Computed values

Calculations on CoHfInNi in I-4m2, #119 with DFT (LDA) yield a calculated band gap of 0.00 eV.
With PBEsol+DMFT, we obtain for molybdenum trichloride in R-3c, #167 (remark: not the ground state) a calculated band gap of 1.61 eV.
Calculations on Mo2NiPtTi8 in I4/mmm, #139 with BEEF-vdW yield a calculated band gap of 0.00 eV.
Calculations on Mg2SeTe in I-42d, #122 (at 6 GPa) with DD-RSH-CAM yield a calculated band gap of 4.04 eV.
With HSE06+D3(BJ), we obtain for SnS2 in Fd-3m a calculated band gap of 2.03 eV. In the lab, SnS2 (P-3m1) shows a band gap of 2.1 eV (n-type).
Calculations on In2Ga2AsSb3 in P-4m2 with r2SCAN+SOC yield a calculated band gap of 0.00 eV.
With DFT-HSE06, we obtain for CoNi3Sc6Zn2 in I4mm, #107 (+1.6% biaxial strain in the (001) plane, other dimensions held) a calculated band gap of 0.00 eV.
Calculations on CuPtTi in P4/nmm, #129 with DFT-PBEsol yield a calculated band gap of 0.00 eV.
With LAK, we obtain for F4Tl2Zn in I4/mmm, #139 a calculated band gap of 4.06 eV.
Calculations on Cd2CoNi in P4/mmm, #123 with DFT-HSE06 yield a calculated band gap of 0.00 eV.
With DD-PBE0, we obtain for CsIn2RbSe4 in P-6m2, #187 a calculated band gap of 2.07 eV.
Calculations on NiTa2W3 in R-3m, #166 with HSE03+SOC yield a calculated band gap of 0.00 eV.
With DFT-HSE06, we obtain for BrCl5Cs2Po in I4mm, #107 (+1% biaxial strain in the (100) plane) a calculated band gap of 3.92 eV.
With rVV10, we obtain for HgMg4STe4 in R3m, #160 (on the lattice of Cd4HgSTe4) a calculated band gap of 0.47 eV.
With DFT (LDA), we obtain for PdO2 in P63mc a calculated band gap of 0.96 eV.
Calculations on HfCoNiSi2 in I-4m2 with DFT-HSE06 yield a calculated band gap of 0.00 eV.
With PBEsol+D3, we obtain for Cd3HgSe2Te2 in Cmm2, #35 a calculated band gap of 0.42 eV.
With DFT-HSE06, we obtain for Cd5Te6Zn in P3m1, #156 a calculated band gap of 1.55 eV.
Calculations on C2N2 in Pbca (at 1 GPa) with rVV10 yield a calculated band gap of 4.16 eV.
Calculations on Zn2CdAl3Bi3Te3 in Cm with AM05 yield a calculated band gap of 0.22 eV.
With HSEsol+SOC, we obtain for Sc2Ti3N4 in P-3m1 a calculated band gap of 0.00 eV.
With DFT-HSE06, we obtain for Ba2CaGeTe4 in P2/m (on the lattice of Ba2CaSnTe4) a calculated band gap of 2.27 eV.
Calculations on Ge5Pb2Sn in Cmm2, #35 with DFT-r2SCAN yield a calculated band gap of 0.00 eV.
Calculations on Cd6SSe2Te3 in P3m1, #156 with DFT-HSE06 yield a calculated band gap of 0.96 eV.
Calculations on BaCd2O3 in Immm, #71 with DFT-HSE06 yield a calculated band gap of 1.56 eV.
With r2SCAN+D3(BJ), we obtain for HfO12Sn3Zn4 in P-1, #2 a calculated band gap of 2.54 eV.
Calculations on vacancy-ordered double perovskite rubidium hexaiodoplatinate with HSE06@PBE yield a calculated band gap of 0.97 eV. When Rb2PtI6 (Fm-3m) is measured, the band gap is 1.33 eV (powder).
Calculations on Ga5C3N in P63mc with HISS yield a calculated band gap of 1.69 eV.
With rVV10, we obtain for IrSF in P3m1 a calculated band gap of 1.01 eV.
Calculations on potassium germyl in R3m, #160 with DFT-r2SCAN yield a calculated band gap of 2.38 eV.
With PBEsol+DMFT, we obtain for Hf2InNb in Cmmm, #65 a calculated band gap of 0.00 eV.
Calculations on CuIn2LiSe4 in I-42m, #121 with DFT (LDA) yield a calculated band gap of 0.32 eV. In the lab, CuIn2LiSe4 (alloy, I-42d) shows a band gap of 1.5 eV.